Calculated properties

With r2SCAN, we obtain for Zn2SnPbSb4 (space group I-4, #82) a density of states within about 0.2 eV of the Fermi level of 0.050 states/eV per atom.

Calculations on RbKAs2F8 (space group C2, #5) with LDA (remark: doubtful: it includes the strain energy of another functional's geometry) yield an energy of mixing from KAsF4 and RbAsF4 in the C2 structure of 0.426 meV/atom.

Calculations on Ba3P2O2S6 (space group P-3m1, #164) with MACE-MPA-0+D3(BJ) (machine-learned potential) yield a volume of 24.4 Å³/atom.

Calculations on LiHfRhGe (space group F-43m) with MS2 yield a formation energy of -0.74 eV/atom.

Calculations on Na2BaS2 (space group I4/mmm, #139) with PET-OMat-S (machine-learned potential) yield a volume of 25.3 Å³/atom.

With r2SCAN, we obtain for NaZnCdGaO4 (space group I-4, #82) a formation energy of -1.72 eV/atom.

Calculations on Cs2PbSe2O8 (space group R-3m) with WC yield an electron effective mass of 0.62 m_e.

With HSE06, we obtain for AcSCl (space group F-43m, #216) ((111) in-plane biaxial strain of -0.5%) a calculated band gap of 4.76 eV.

Calculations on AlGa2P2Sb (space group Cm) with AM05 yield an electron effective mass of 0.23 m_e.

With LDA, we obtain for Sc2SbSe (space group P4/mmm) a lowest optical phonon at the zone centre (negative if imaginary) of 70.61 cm⁻¹.

With PET-OMat-S (machine-learned potential), we obtain for CrNi4 (space group I4/m) a volume of 10.8 Å³/atom.

With SCAN, we obtain for B2 PdCu ((111) in-plane biaxial strain of -1.5%) a volume of 12.8 Å³/atom. In experiments on unstrained PdCu (Pm-3m), the volume is 13.34 Å³/atom (diffraction).

With PET-OMat-S (machine-learned potential), we obtain for NiAu7 (space group Fm-3m, #225) a bulk modulus of 141 GPa.

With MACE-MPA-0 (machine-learned potential), we obtain for Zr4NiCu (space group Cmmm, #65) a bulk modulus of 116 GPa.

Calculations on Na2CoSnI6 (space group R3, #146) with r2SCAN (remark: doubtful) yield a formation energy of -0.92 eV/atom.

Calculations on strontium hexafluorozirconate (space group Fm-3m, #225) with PET-MAD-S 1.6 (machine-learned potential) yield a bulk modulus of 52 GPa.

With PBEsol, we obtain for Ni6SnPb (space group Cmmm) a calculated band gap of 0.00 eV.

With PBEsol, we obtain for La2InTe (space group P4/mmm, #123) a calculated band gap of 0.00 eV.

Calculations on MnCoRhSn (space group Pmmm) with HSE06 (remark: doubtful: it relaxed to a cell whose proportions differ from the given one's by over 8%) yield a magnetic moment of 1.51 μB/atom. Experimentally, MnCoRhSn (F-43m) has a saturation moment per atom of 1.208 μB (5 K, SQUID magnetometry).

With PET-OMat-S (machine-learned potential), we obtain for SrCaRh2Ge2 (space group P4mm, #99) a lowest optical phonon at the zone centre (negative if imaginary) of 106.0 cm⁻¹.

Calculations on LaMnAsO6 (space group P312) with MS0 yield a volume of 12.3 Å³/atom.

Calculations on Y4AuZn (space group P4/mmm, #123) with rSCAN (remark: doubtful: it includes the strain energy of another functional's geometry) yield a formation energy of -0.42 eV/atom.

With HISS, we obtain for Al2B4As5P (space group Cm, #8) a calculated band gap of 1.01 eV.

With WC, we obtain for WC-type zirconium monotelluride (uniaxial [11-20] strain of -1.5%) a volume of 23.7 Å³/atom. When unstrained ZrTe (P-6m2) is measured, the volume is 23.68 Å³/atom (diffraction).